With r²SCAN+rVV10 shifted to the HSE06 gap, we obtain for Np3Ba2Se8 in C2/m a theoretical onset above band gap of 0.07 eV, an onset of direct absorption at 10 per μm of 2.30 eV, a direct absorption at 589 nm of 2.7 per μm and an efficiency of an ideal solar cell 0.5 μm thick by direct absorption of 22.1 %.
Calculations on In3Ni12Mo in P4/mmm with r2SCAN meta-GGA yield a mean Bader charge (Mo) of 0.79 e, a mean Bader charge (Ni) of -0.20 e and a mean Bader charge (In) of 0.53 e.
Calculations on ZnVNbTi in P4mm with r2SCAN meta-GGA yield a net moment of 0.0 μB per atom.
With r2SCAN meta-GGA, we obtain for Ca4Pd5As5 in Cmcm a states at the Fermi level per eV per atom of its element (Ca 3d) of 0.21, a states at the Fermi level per eV per atom of its element (Pd 4d) of 0.30, a states at the Fermi level per eV per atom of its element (As 4s) of 0.017 and a states at the Fermi level per eV per atom of its element (As 4p) of 0.45.
Calculations on PdPt7Ge2Bi2 in I4/mmm with r2SCAN meta-GGA yield a theoretical band gap of 0.0 eV.
With r2SCAN meta-GGA, we obtain for BaPd2O4 in I41/a a states at the Fermi level per eV per atom of its element (Ba 5d) of 0.061, a states at the Fermi level per eV per atom of its element (Pd 4d) of 0.74 and a states at the Fermi level per eV per atom of its element (O 2p) of 0.37.
With r2SCAN meta-GGA, we obtain for ReMgSr2O6 in C2/m an interband ε2 (3 eV) of 0.54 and an interband ε2 (5 eV) of 2.7.
With r2SCAN meta-GGA, we obtain for Pd15MnSb4 in P4/mmm a nearest neighbours (Pd–Sb) of 2.74 Å, a nearest neighbours (Mn–Pd) of 2.77 Å and a nearest neighbours (Pd–Pd) of 2.77 Å.
Calculations on calcium magnesium tungstate in P2_1/c with r2SCAN meta-GGA yield a field gradient Vzz (Ca) of -2.12 ×10²¹ V/m², a field gradient's asymmetry (Ca) of 0.19, a quadrupole coupling size (Ca) of 2.09 MHz, a highest NQR line (Ca) of 0.446 MHz, a field gradient Vzz (Mg) of -0.27 ×10²¹ V/m² and a field gradient's asymmetry (Mg) of 0.43.
With HSE06 hybrid DFT, we obtain for RbVBr3 in P63cm a sizes of the largest moments within atomic spheres (V) of 2.54 μB. Experimentally, RbVBr3 (P63cm) has an ordered moment of 1.53 μB (for V, neutron diffraction).
With r²SCAN+rVV10, we obtain for C18H12Br2S4 in P21/c a mean electron mass of 2.40 electron masses.
Calculations on Al4Zn2Ag5 in C2/m with r2SCAN meta-GGA yield a unscreened plasma energy of free electrons of 6.03 eV, a least unscreened plasma energy over polarisations of 5.38 eV, a lowest plasmon of 12.22 eV, a plasmonic quality −ε1/ε2 at 633 nm of 0.39, a sunlight absorbed by an opaque piece of 27 % and a daylight through a 10 nm film of 15 %.
Calculations on GaCrRh2 in Fm-3m with r2SCAN meta-GGA yield a plasma frequency of 2.15 eV, a rms Fermi velocity of 1.67 ×10⁵ m/s and a resistivity times mean free path of 19.6 ×10⁻¹⁶ Ω m².
With r2SCAN meta-GGA, we obtain for TiRuAs in Pnma an interband ε2 (0.5 eV) of 26, an interband ε2 (0.75 eV) of 20, an interband ε2 (1 eV) of 35, an interband ε2 (1.25 eV) of 33, an interband ε2 (1.5 eV) of 33 and an interband ε2 (2 eV) of 25.
With r2SCAN meta-GGA, we obtain for In3Au3CuPd2 in P-62m a shear modulus of 16.2 GPa, a Young's modulus of 46.7 GPa, a Poisson ratio of 0.44, a density of 12.8 g/cm³, a hydrostatic bulk modulus of 122 GPa and a universal anisotropy index of 0.67.
Calculations on In2Zn2Ag7 in Imm2 with r2SCAN meta-GGA yield a density of 9.30 g/cm³.